Calculations on 2H-TaS2 in P63/mmc (-0.5% biaxial strain in the (0001) plane) with rVV10 yield a DOS near E_F (about ±0.2 eV) of 0.813 states/eV per atom, an energy difference ΔE with respect to the unstrained lattice of 0.717 meV per atom and an average in-plane stress (tensile positive) of -1.282 GPa.
With rVV10, we obtain for C13H9NSe in P212121 (at 1 GPa) (remark: without LO-TO splitting) a highest-frequency Γ mode without LO–TO splitting of 3145 cm-1.
Calculations on Be2GeSiAs4 in I-4 with TASK yield a CBM effective mass of 0.30 mₑ.
Calculations on Sr2NiAuAl4 in Amm2 (-3% biaxial strain in the (001) plane) with r²SCAN yield an a-axis length of 7.094 Å, a length of lattice vector b of 4.044 Å, a unit cell dimension c of 11.84 Å, a mass density of 5.271 g/cm3, a mean nearest-neighbour (NN) spacing of 2.620 Å and a minimum distance from Al to its nearest neighbors of 2.398 Å.
With rev-vdW-DF2, we obtain for HfZr2NbTe8 in C2/m a formation energy from the elements of -0.74 eV/atom.
Calculations on C11H17NO3 in P1 (-1.5% uniaxial strain along [001]) with DD-r2SCANH yield a calculated band gap of 7.74 eV.
With LDA, we obtain for Rb2LiNiF6 in Fm-3m (spins ferromagnetic) a cell volume per atom of 12.4 Å³/atom.
With PET-OMAD-S (machine-learned potential), we obtain for ScInS2 in P6_3/mmc an elastic stiffness constant C44 of 28.33 GPa, a ν_VRH of 0.257, a longitudinal acoustic velocity (polycrystalline average) of 4.650 km s⁻¹, an isotropic aggregate V_S of 2.661 km s⁻¹ and a θ_D^el of 316.9 K.
Calculations on C10Cl8 in P21/c with LDA yield a cell volume per atom of 16.6 Å³/atom. As measured, it has a volume of 17.53 Å³/atom (100 K, diffraction).
Calculations on SrPb5Te6 in C2/m (on the lattice of SrCa5Te6) with r²SCAN yield a mean nearest-neighbour (NN) spacing of 3.206 Å and an average Pb-site bond length (6 nearest neighbors) of 3.216 Å.
Calculations on PtZn in Pmmn with GGA-PBEsol yield a formation energy from the elements of -0.41 eV/atom.
With GGA-PBEsol, we obtain for Mn2FeAl3 in P4/mmm (+2% biaxial strain in the (001) plane) a DOS near E_F (about ±0.4 eV) of 0.912 states/eV per atom, a largest atomic spin magnetic moment of 2.080 μB, a MCA energy (positive for easy-axis anisotropy) of 0.072 meV per atom, a K_MCA (> 0 for an easy axis) of 0.935 MJ/m³, a M_orb for the most magnetic atomic species of 0.044 μB and an average in-plane stress (tensile positive) of 4.013 GPa.
Calculations on Cs2GaH4F in P4/mmm with r²SCAN yield a calculated direct gap E_g,dir of 1.855 eV.
Calculations on PtS in P4_2/mmc (+1.5% biaxial strain in the (001) plane, other dimensions held) with WC (remark: without LO-TO splitting) yield a highest-frequency Γ mode without LO–TO splitting of 455 cm-1.
Calculations on K2LiGaF6 in Fm-3m (at 10 GPa) with r²SCAN (remark: doubtful) yield a hole effective mass m_h* harmonically averaged over directions of 2.259 mₑ.
With MACE-MPA-0 (machine-learned potential), we obtain for Ti3Cr2 in R-3m a cell volume per atom of 14.6 Å³/atom.
Calculations on double perovskite Sr2AlTaO6 in Fm-3m (+0.5% biaxial strain in the (110) plane) with r²SCAN yield a median photon energy of the optical transitions of 9.682 eV, an energy difference ΔE with respect to the unstrained lattice of 0.612 meV per atom and an average in-plane stress (tensile positive) of 1.960 GPa.
With rev-vdW-DF2, we obtain for SeO4 in C2/c (remark: not the ground state) a net spin moment of 0.40 μB/atom.
With r2SCANh, we obtain for Al4CO4 in Cmc2_1 a strong-absorption edge at α = 10 × 10⁴ cm⁻¹ of 5.966 eV, a spectral reflectance at 589 nm of 7.638 %, a RI at 589 nm of 1.764, an optical extinction coefficient at a wavelength of 589 nm of 0.000, a RI at 193 nm of 2.169 and an optical extinction coefficient at a wavelength of 193 nm of 0.183. Measurements on Al4CO4 (orthorhombic) find a refractive index of 2.01 (at 589 nm, greatest principal value).
With RPA@PBEsol, we obtain for Ni3Si in Fm-3m (remark: doubtful: it includes the strain energy of another functional's geometry) a formation energy from the elements of -0.30 eV/atom. Measurements on Ni3Si (β', cubic, Pm-3m) find a formation enthalpy of -35.5 kcal/mol.
Calculations on Ru4NiAl5 in C2/m (on the lattice of Ru4NiSi5) with r²SCAN yield a DOS near E_F (about ±0.2 eV) of 0.392 states/eV per atom, a G_VRH of 146.2 GPa, an E_Hill of 372.5 GPa, a ν_VRH of 0.274, a longitudinal acoustic velocity (polycrystalline average) of 7.591 km s⁻¹ and an isotropic aggregate V_S of 4.234 km s⁻¹.
Calculations on GaAl3BN5 in Cm with PET-OMat-S (machine-learned potential) yield a cell volume per atom of 9.8 Å³/atom.
With PBEsol0, we obtain for Be4Zn2Se5Te in P3m1 (-0.5% biaxial strain in the (0001) plane) a calculated direct gap E_g,dir of 3.466 eV.
Calculations on ScCl3 in Pmmn with r2SCAN+D3(BJ) yield a median photon energy of the optical transitions of 7.758 eV.
Calculations on Sn2GeSeTe2 in P3m1 (-3% biaxial strain in the (0001) plane, other dimensions held) with r²SCAN (remark: doubtful: the gap is so narrow that the bands may be crossed or inverted) yield a calculated band gap of 0.03 eV.
With HSE06, we obtain for Sr2Ti2SnO8 in C2/m (on the lattice of Ca2Ti2SnO8) a calculated direct gap E_g,dir of 4.817 eV.
With HSE06, we obtain for Hf4InGa in Cmmm a calculated band gap of 0.00 eV.
Calculations on C5H9NO3S in P1 with HSE06+D3 yield a calculated band gap of 5.59 eV.
Calculations on CaBAsO5 in P3_121 with MACE-MPA-0 (machine-learned potential) yield a cell volume per atom of 12.0 Å³/atom.
With vdW-DF2, we obtain for LaCuCdAs2 in P3m1 a G_VRH of 21.93 GPa, an E_Hill of 56.73 GPa, an elastic stiffness constant C11 of 98.67 GPa, an elastic stiffness constant C12 of 26.02 GPa and an elastic stiffness constant C13 of 24.24 GPa.
With r2SCAN+D3(BJ), we obtain for VSeS in Pm (spins alternating (010) planes) a DOS near E_F (about ±0.4 eV) of 0.541 states/eV per atom and a largest atomic spin magnetic moment of 0.902 μB.
Calculations on Fe6ZnSi in P-6m2 with GGA-PBEsol yield a cell volume per atom of 11.1 Å³/atom.